Calculated properties

Measurements on Ag3In (Pm-3m) find a volume of 17.79 Å³/atom (diffraction). At the DFT (r2SCAN) level, L12 Ag3In shows a mean atomic volume of 18 Å³ per atom.
At the DFT (r2SCAN) level, SrCu (Cmcm) shows a mean atomic volume of 28 Å³ per atom.